We ran SevenNet-l3i5 (machine-learned potential) on GaBiO4 in P3_121, #152 (remark: without LO-TO splitting) and found that its highest optical phonon frequency at Γ is 673 cm-1.

When SnTiO2S in Pmm2, #25 is calculated with optB88-vdW (remark: doubtful: it relaxed to a cell whose proportions differ from the given one's by over 8%), the formation energy from the elements is -2.04 eV per atom.

We ran LDA on ZnSnSSe in P3m1, #156 and found that its incompressibility is 35 GPa.

We ran PBEsol on TaHf2C2Si in P3m1, #156 (on the lattice of TaTi2C2Si) and found that its DOS near EF (about ±0.4 eV) is 0.278 states/eV per atom.

We ran PET-OMat-S (machine-learned potential) on TiCo2PtSi4 in Pm, #6 (-2% uniaxial strain along [100]) and found that its volume per atom is 13.6 Å³/atom.

We ran MS2 on HfWTi2O8 in Cmm2 and found that its DOS near EF (about ±0.4 eV) is 0.285 states/eV per atom, its spin polarisation in the vicinity of the Fermi level is 55.54 % and its largest single-site spin moment (m_max) is 0.807 μB.

We ran vdW-DF-cx on hexagonal CrSi2 (+3% uniaxial strain along [0001]) and found that its volume per atom is 12.0 Å³/atom. In the lab, unstrained CrSi2 (P6422) shows a volume of 12.02 Å³/atom (diffraction).

We ran PBE on WTaGe2Si2 in P4mm, #99 and found that its density is 10.41 g/cm3, its average nearest-neighbor distance ⟨dNN⟩ is 2.681 angstrom, its cell length a is 3.313 angstrom, its length of lattice vector c is 8.231 angstrom and its mean distance between the tantalum site and the 10 closest atoms is 2.733 angstrom.

We ran PBEsol on Ba2LaRuO6 in P-1, #2 (+2% uniaxial strain along [100]) and found that its volume per atom is 15.3 Å³/atom. Measurements on unstrained Ba2LaRuO6 (P-1) find a volume of 15.59 Å³/atom (diffraction).

When TaZrSe3Te in P3m1 is calculated with rev-vdW-DF2, the volume per atom is 24.9 Å³/atom.

When SrSc2HfO6 in P4/mmm, #123 is calculated with PBEsol, the CBM effective mass is 0.60 m_e.

When Pb2HfTiO6 in Pmm2, #25 (+1.6% biaxial strain in the (001) plane) is calculated with PBE, the frequency of the lowest Γ-point optical mode (negative values denote imaginary frequencies) is -122.7 cm-1, the relative permittivity εr (electronic contribution, averaged over directions) is 6.365 and the static refractive index n(0) averaged over directions is 2.523.

When SiGe in Pmm2, #25 (+1.5% biaxial strain in the (001) plane) is calculated with Tersoff (force field), the frequency of the lowest Γ-point optical mode (negative values denote imaginary frequencies) is 88.91 cm-1.

We ran PBE on Si6GeC5 in P31m, #157 (+2% biaxial strain in the (0001) plane, other dimensions held) (remark: doubtful) and found that its strain energy is 12.57 meV/atom.

When WReSeTe3 in P3m1, #156 is calculated with PBE+D3(BJ), the formation energy from the elements is -0.02 eV per atom.

When a nanosheet of TiS2 (on the lattice of VS2) is calculated with PBE (remark: doubtful), the DOS near EF (about ±0.2 eV) is 0.305 states/eV per atom.